Task: estimate the r2SCAN meta-GGA result for Hf₃Fe₂Si₃ (hafnium iron silicide) (space group Cmcm).
Answer: volume 15.5 Å³ per atom

Task: estimate the the Hubbard-I limit (on PBEsol, with multiplets scaled to measurement) result for europium disilicate (space group C2/m).
Answer: f ion's valence in the Hubbard-I limit 3 and energy to bring an electron from the filled bands into the f shell, in the Hubbard-I limit 3.4 eV

Task: estimate the HSE06 hybrid DFT result for LiCuS (space group C2/c).
Answer: net moment 0.00 μB per atom

Task: estimate the r2SCAN+U result for Cs₂NiFeO₄ (cesium nickel iron oxide) (space group Cmc2₁).
Answer: volume 19.4 Å³ per atom

Task: estimate the r2SCAN+rVV10 result for CsRu₂P₂ (cesium ruthenium phosphide) (space group I4/mmm).
Answer: volume 22.4 Å³ per atom

Task: estimate the DFT (PBE) result for Co₂SiP₄S (space group C2/m).
Answer: energy of formation -0.49 eV per atom

Task: estimate the r2SCAN meta-GGA result for K2MgH4 (space group I4/mmm).
Answer: volume 15.5 Å³ per atom
Experiment gives K2MgH4 (I4/mmm) a volume of 15.82 Å³/atom (diffraction).

Q: What does r2SCAN+rVV10 give for KSrRuO₄ (potassium strontium ruthenium oxide) (space group P4/nmm)?
A: The net moment is 0.00 μB per atom.